First-principles data

* 4H-silicon carbide, biaxially strained by -1.6% in the (0001) plane: PBEsol+D3(BJ) atomic volume 10.0 A^3/atom [experimental value: unstrained SiC (R3m): volume 10.33 Å³/atom (diffraction)]
* ZrTi5N6 (space group C2/m), +1.5% uniaxial strain along [100]: GGA-PBEsol atomic volume 9.8 A^3/atom
* PbCdSe2 (space group R-3m): SevenNet-0 (machine-learned potential) atomic volume 26.6 A^3/atom
* Li2BiSbTe4 (space group Pmma, orthorhombic): r²SCAN atomic volume 29.4 A^3/atom
* Na2SeO (space group P-6m2): SevenNet-0 (machine-learned potential) atomic volume 18.6 A^3/atom
* AlSb (space group F-43m), +2% biaxial strain in the (001) plane: GGA-PBE atomic volume 30.9 A^3/atom [experimental value: unstrained AlSb (F-43m): volume 28.86 Å³/atom (diffraction)]
* zirconium carbosulfide MAX phase, biaxially strained by -1.2% in the (11-20) plane: GGA-PBEsol atomic volume 14.8 A^3/atom [experimental value: unstrained Zr2CS (P63/mmc): volume 15.12 Å³/atom (diffraction)]
* magnesium sulphide (space group P6_3mc, hexagonal): GGA-PBEsol atomic volume 22.5 A^3/atom [experimental value: MgS (Fm-3m): volume 17.61 Å³/atom (diffraction)]